With DD-RSH-CAM, we obtain for Ni substituting for Nb in fergusonite LaNbO4 in C2/c (1 in 4) (remark: doubtful) a calculated widest gap near the Fermi level of 3.017 eV. In the lab, undoped LaNbO4 (monoclinic fergusonite, C2/c) shows a band gap of 4.35 eV (powder, UV-vis diffuse reflectance). With TM, we obtain for neutral interstitial antimony in In7As2Sb5 in P1 (42-atom simulation cell, with respect to the elemental phases) (remark: doubtful: it includes the strain energy of another functional's geometry) a formation energy of 2.0 eV. With DFT-r2SCAN, we obtain for the (100) surface of Nb2Pd in I4/mcm (12.6 Å film) a work function of 4.1 eV. With DFT-r2SCAN, we obtain for a (10-10)-oriented surface of iron diboride (FeB2) in P6_3/mmc (4.8 Å thin film) a calculated band gap of 0.0 eV. Calculations on the (110) surface of Ga2I3 in P21/c (10.2 Å film) with BEEF-vdW (remark: doubtful: it includes the strain energy of another functional's geometry) yield a surface energy of 0.2 J/m². With GFN1-xTB (tight binding), we obtain for NiAs-type niobium(II) sulfide a density of states within about 0.4 eV of the Fermi level of 1.748 states/eV per atom. With HSEsol, we obtain for a (100)-oriented surface of AgAl in C2/m (12.2 Å thin film) a work function of 4.4 eV. Calculations on a film, in (100) orientation, of YZnGa3 (thickness ~8 Å, In replacing the outermost Ga atoms) with DFT-PBEsol yield a work function of 4.1 eV. With DFT-PBEsol, we obtain for the (100) surface of Co2AgCu in I4/mmm (7.1 Å film) a density of states within about 0.2 eV of the Fermi level of 1.121 states/eV per atom, a spin polarisation near the Fermi level of -76.93 % and a largest spin moment on one atom of 1.879 μB. Calculations on the (001) surface of SnGe2 in Imma (6.0 Å film, hydrogen-capped) with DFT-HSE06 yield an electron affinity of 3.4 eV. Calculations on a (100)-oriented surface of Li5CuO4 in P-1 (13.2 Å thin film) with HISS yield an electron affinity of 2.6 eV. With DFT-r2SCAN, we obtain for titanium substituting for scandium (site 3 of 3) in Sc5ZrRu6 in C2/m (substituted fraction x = 1/10) a substitution energy of -0.5 eV. With DFT-HSE06, we obtain for a film, in (0001) orientation, of TaRu3 (thickness ~9 Å, Al replacing the outermost Ru atoms) a density of states within about 0.2 eV of the Fermi level of 0.592 states/eV per atom. Calculations on bismuth substituting for magnesium (site 1 of 2) in Mg3Pb5S8 in Amm2 (substituted fraction x = 1/6) with DFT-HSE06 yield a calculated widest gap near the Fermi level of 1.364 eV and a calculated gap between filled and empty levels of 0.000 eV. With DFT-HSE06, we obtain for a neutral indium antisite on the arsenic site (site 3 of 3) in In4AlP2As3 in Imm2 (30 atoms per supercell) a calculated widest gap near the Fermi level of 0.200 eV and a calculated gap between filled and empty levels of 0.000 eV. Calculations on calcium substituting for strontium in SrMg2Bi2 in P-1 (substituted fraction x = 1/5) with DFT (LDA) yield a calculated gap between filled and empty levels of 0.000 eV. Calculations on W2Mo3N5 in P-6m2 with PET-MAD-S 1.6 (machine-learned potential) yield a shear modulus (Hill average) of 112.2 GPa, a Young's modulus (Hill average) of 299.5 GPa, an elastic constant C11 of 475.8 GPa, an elastic constant C12 of 192.2 GPa, an elastic constant C13 of 207.1 GPa and an elastic constant C33 of 571.7 GPa. With DFT-PBEsol, we obtain for substitutional vanadium in ferrite (elemental iron) (substituted fraction x = 1/32) (remark: doubtful) a substitution energy of -0.7 eV. Calculations on a neutral molybdenum antisite on the selenium site (site 4 of 4) in WMoSe4 in R3m (24 atoms per supercell) with DFT (LDA) yield a net spin moment of the cell of 2.001 μB and a largest spin moment on one atom of 1.525 μB. Calculations on aluminum substituting for germanium in Mn2CoGe in F-43m (substituted fraction x = 1/8) with PBEsol+DMFT yield a largest lasting moment of a d shell in the paramagnet of 3.334 μB and a largest instantaneous moment of a d shell of 3.536 μB. With LDA+U, we obtain for the (110) surface of CuGa2AsSe2 in Cmc21 (11.9 Å film) an ionization energy of 5.0 eV. With DFT-PBEsol, we obtain for indium substituting for iron in FeIr3 in Pm-3m (substituted fraction x = 1/8) (remark: doubtful: differences from other cells or methods may come from unequal k-meshes, smearings or other settings) a density of states within about 0.4 eV of the Fermi level of 1.121 states/eV per atom, a spin polarisation near the Fermi level of 16.47 %, a net spin moment of the cell of 11.7 μB and a largest spin moment on one atom of 2.492 μB. Calculations on a (100)-oriented surface of Mn3Co4Ga in I4/mmm (6.0 Å thin film) with PBEsol+DMFT yield a largest lasting moment of a d shell in the paramagnet of 3.621 μB and a largest instantaneous moment of a d shell of 3.763 μB. Calculations on Sb substituting for Te (site 1 of 3) in Cd6STe5 in C222 (1 in 20) with DFT-PBEsol (remark: doubtful) yield a net spin moment of the cell of 0.399 μB and a largest spin moment on one atom of 0.064 μB.